DFT results

NaNCO (space group R3m) (at 2 GPa) was studied in r²SCAN, where its lattice constant a equals 3.457 Å, its lattice constant c equals 15.03 Å, its density equals 2.081 g/cm³, its mean distance to the nearest neighbour equals 1.492 Å, its shortest distance from N to its first shell of neighbours equals 1.183 Å and its longest distance from N to its first shell of neighbours equals 1.183 Å. Experiment gives NaNCO (F5_1 type, R3m) at ambient pressure a density of 1.937 g/cm³. Experiment gives NaNCO (R3m) at ambient pressure a = 3.576, c = 15.1 Å. Within GGA-PBEsol, Ru (space group Fm-3m) is found to have a lattice constant a of 3.768 Å, a mean distance to the nearest neighbour of 2.665 Å and a mean distance from Ru to its 12 nearest neighbours of 2.665 Å. Within GGA-PBEsol, zinc-blende ZnSe (space group F-43m) is found to have a lattice constant a of 5.631 Å, a density of 5.371 g/cm³, a mean distance to the nearest neighbour of 2.438 Å, a shortest distance from Zn to its first shell of neighbours of 2.438 Å and a longest distance from Zn to its first shell of neighbours of 2.438 Å. In experiments on ZnSe (F-43m), a = 5.661 Å (zincblende, table headed low temperature) and the density is 5.27 g/cm³ (300 K). Within GGA-PBEsol, antiperovskite Sc3InN (space group Pm-3m) is found to have a lattice constant a of 4.420 Å, a density of 5.072 g/cm³ and a mean distance to the nearest neighbour of 2.393 Å. In the lab, it shows a = 4.448 Å (diffraction). perovskite potassium tantalate was studied in r²SCAN, where its lattice constant a equals 3.996 Å, its density equals 6.976 g/cm³, its mean distance to the nearest neighbour equals 2.163 Å, its shortest distance from Ta to its first shell of neighbours equals 1.998 Å and its longest distance from Ta to its first shell of neighbours equals 1.998 Å. In experiments on it, a = 3.989 Å (cubic perovskite) and the density is 7.012 g/cm³ (cubic perovskite). ilmenite-type magnesium metasilicate (at a pressure of 6 GPa) was studied in GGA-PBEsol, where its lattice constant a equals 4.710 Å, its lattice constant c equals 13.41 Å, its density equals 3.881 g/cm³, its mean distance to the nearest neighbour equals 1.803 Å, its shortest distance from Mg to its first shell of neighbours equals 1.975 Å and its longest distance from Mg to its first shell of neighbours equals 2.141 Å. Experimentally, MgSiO3 (ilmenite type, R-3) at ambient pressure has a = 4.728, c = 13.559 Å. Experimentally, MgSiO3 (ilmenite, R-3) at ambient pressure has a density of 3.8 g/cm³ (298 K). L12 scandium trialuminide was studied in GGA-PBEsol, where its lattice constant a equals 4.072 Å, its density equals 3.097 g/cm³ and its mean distance to the nearest neighbour equals 2.879 Å. When it is measured, a = 4.103 Å (L12 ordered cubic, 300 K) and the density is 3.032 g/cm³ (X-ray density). Within GGA-PBEsol, tetragonal ordered Ga0.5Al0.5N (space group P4/mmm) (under biaxial strain of -2.4% in the (001) plane) is found to have a lattice constant a of 2.856 Å, a lattice constant c of 4.233 Å, a density of 5.998 g/cm³, a mean distance to the nearest neighbour of 2.019 Å, a shortest distance from Ga to its first shell of neighbours of 2.019 Å and a longest distance from Ga to its first shell of neighbours of 2.117 Å. KLiSe (space group P4/nmm) (+1.5% biaxial strain in the (110) plane) was studied in GGA-PBEsol, where its lattice constant a equals 4.476 Å, its lattice constant c equals 7.295 Å, its density equals 2.842 g/cm³, its mean distance to the nearest neighbour equals 2.866 Å, its shortest distance from K to its first shell of neighbours equals 3.303 Å and its longest distance from K to its first shell of neighbours equals 3.411 Å. Measurements on unstrained KLiSe (P4/nmm) find a = 4.517, c = 7.241 Å (diffraction). Within GGA-PBEsol, tetragonal IrLaSi3 (space group I4mm) (under biaxial strain of +1% in the (001) plane) is found to have a lattice constant a of 4.297 Å, a lattice constant c of 9.738 Å, a density of 7.671 g/cm³, a mean distance to the nearest neighbour of 2.533 Å, a shortest distance from Si to its first shell of neighbours of 2.365 Å and a longest distance from Si to its first shell of neighbours of 2.598 Å. In experiments on unstrained IrLaSi3 (BaNiSn3-type tetragonal, I4mm), a = 4.278, c = 9.831 Å (300 K, powder neutron diffraction). Within GGA-PBEsol, trigonal Al3P2As (space group P3m1) is found to have a lattice constant a of 3.917 Å, a lattice constant c of 9.599 Å, a density of 2.836 g/cm³ and a mean distance to the nearest neighbour of 2.382 Å. cooperite (platinum(II) sulfide) (at a pressure of 2.5 GPa) was studied in GGA-PBEsol, where its lattice constant a equals 3.440 Å, its lattice constant c equals 6.068 Å, its density equals 10.51 g/cm³, its mean distance to the nearest neighbour equals 2.293 Å, its shortest distance from S to its first shell of neighbours equals 2.293 Å and its longest distance from S to its first shell of neighbours equals 2.293 Å. In the lab, PtS (cooperite, tetragonal, P42/mmc) at ambient pressure shows a density of 10.04 g/cm³. In the lab, PtS (tetragonal, P42/mmc) at ambient pressure shows a = 3.48, c = 6.11 Å (X-ray diffraction).